Within SevenNet-0 (machine-learned potential), CsRb2IrO4 (I-4m2) is found to have a cell volume per atom of 22 A^3/atom.
Within rVV10, C17H22B10 (P-1) (remark: without LO-TO splitting) is found to have a maximum zone-center phonon frequency (no LO-TO splitting) of 3138 cm-1.
Co₄ZnMgS₈ (No. 216) ((111) in-plane biaxial strain of -2%) was studied in PBEsol, where its elastic strain energy equals 8.768 meV/atom and its average in-plane stress (tensile positive) equals -4.365 GPa.
GaTlSTe (No. 156) (+3% (0001) biaxial strain, out-of-plane dimension fixed) was studied in HSE06+D3(BJ), where its calculated VBM–CBM gap equals 0.0 eV.
GaCu₂AuHf₄ (No. 166) was studied in LDA, where its DOS within ~0.2 eV of E_F equals 0.926 states/eV per atom.
Sn₂Pd₉Hf (No. 123) was studied in HSE06, where its calculated VBM–CBM gap equals 0.0 eV.
Within r2SCAN-L, Ag7Cu (Cmmm) is found to have a DOS within ~0.2 eV of E_F of 0.243 states/eV per atom.
Within HSE06+D3, C9H8BrNO2 (P-1) (at 6 GPa) is found to have a calculated direct band gap of 2.339 eV and a hole eff. mass (directional harmonic avg.) of 0.832 mₑ.
Within PBEsol, Co4Cu5 (I4/mmm) is found to have a crystallographic density D_x of 9.335 g/cm^3, a mean nearest-neighbour distance of 2.422 Å, a lattice constant a of 7.527 Å, a length of lattice vector c of 3.476 Å and a mean Cu-site bond distance (CN = 12) of 2.509 Å.
Experiment gives CaSnO3 (Pm-3m) a volume of 10.97 Å³/atom (diffraction). Within LDA, calcium stannate (No. 127) is found to have a cell volume per atom of 12 A^3/atom.
Within rVV10, PdTa₂ (No. 140) is found to have a DOS within ~0.2 eV of E_F of 1.011 states/eV per atom.
Within PBEsol, SnSc₆GeSe₄ (No. 12) (keeping the Sc₆SnGeS₄ lattice) is found to have a DOS within ~0.4 eV of E_F of 0.527 states/eV per atom.
Within vdW-DF-C09, Ru₃V (No. 221) is found to have a cell volume per atom of 13 A^3/atom.
Within HSE06, Cu₂ScLuO₂Se₂ (No. 99) is found to have a calculated direct band gap of 2.275 eV.
C₄Br₄S₃ (No. 2) ((010) in-plane biaxial strain of +1.5%) was studied in HSE06+D3 (remark: doubtful), where its hole eff. mass (directional harmonic avg.) equals 3.311 mₑ.
Within r²SCAN, SnGe₅ (No. 11) ((001) in-plane biaxial strain of +0.5%) is found to have a cell volume per atom of 25 A^3/atom.
Within LDA (VWN), Hf₄BC₃ (No. 221) is found to have a DOS within ~0.2 eV of E_F of 0.267 states/eV per atom.
B2 RuAl (Pm-3m) was studied in PBEsol+SOC, where its DOS within ~0.2 eV of E_F equals 0.772 states/eV per atom and its ⟨v_F⟩ equals 5.594 10⁵ m/s.
Pd2Co3Pt2Ni (I-4m2) was studied in BEEF-vdW (remark: doubtful: the cells may differ in a second way, such as a distortion that only some of them made, so their differences needn't come from the stated change), where its DOS within ~0.2 eV of E_F equals 1.212 states/eV per atom.
Au₂SrBa₃O (No. 65) was studied in PBEsol, where its ΔH_f equals -1.1 eV/atom.
GaB₂N₂Sb (No. 42) was studied in TPSS, where its DOS within ~0.2 eV of E_F equals 0.203 states/eV per atom.
Within HISS+SOC, BiCu₂Ca₂Sb (No. 115) is found to have a cell volume per atom of 24 A^3/atom.
Within HSE06, TiSnNbS6 (P-31c) is found to have a calculated VBM–CBM gap of 0.0 eV.
Within MACE-MPA-0+D3(BJ) (machine-learned potential), Cu₂Cs₃I (No. 123) (remark: without LO-TO splitting) is found to have a maximum zone-center phonon frequency (no LO-TO splitting) of 110 cm-1.
Within PBEsol, Fe₃W₂As (No. 194) is found to have a crystallographic density D_x of 13.72 g/cm^3, a mean nearest-neighbour distance of 2.447 Å, a lattice constant a of 4.761 Å, a length of lattice vector c of 7.524 Å and a mean As-site bond distance (CN = 6) of 2.362 Å.
Within TPSSh, BiZnPTe (R-3m) is found to have a calculated VBM–CBM gap of 0.9 eV.
In₂Au₂Sb (No. 164) was studied in RPA@r2SCAN, where its ΔH_f equals -0.1 eV/atom.
C₂N₂S (No. 61) (+3% (100) biaxial strain, out-of-plane dimension fixed) was studied in GW (G₀W₀@PBE), where its calculated direct band gap equals 7.005 eV.
Measurements on Na2CO3 (C2/m) find a volume of 11.52 Å³/atom (diffraction). Within BEEF-vdW, sodium carbonate (No. 194) is found to have a cell volume per atom of 13 A^3/atom.
Ca₃PClBr₂ (No. 123) (keeping the Ca₃AsClBr₂ lattice) was studied in PBEsol, where its hole eff. mass (directional harmonic avg.) equals 0.398 mₑ.
Zn₄Ag₅Nb (No. 123) was studied in PET-OMat-S (machine-learned potential), where its ΔH_f equals 0.0 eV/atom.
When C5FeO5 (C2/c) is measured, a = 11.71, b = 6.8, c = 9.28 Å (X-ray diffraction, on the paper's own axes). C₅FeO₅ (No. 15) (P = 1 GPa) was studied in HSE06+D3, where its lattice constant a equals 11.42 Å, its cell parameter along the b axis equals 6.573 Å, its length of lattice vector c equals 9.013 Å, its crystallographic density D_x equals 2.025 g/cm^3, its mean nearest-neighbour distance equals 1.201 Å and its minimum first-shell distance around Fe equals 1.778 Å.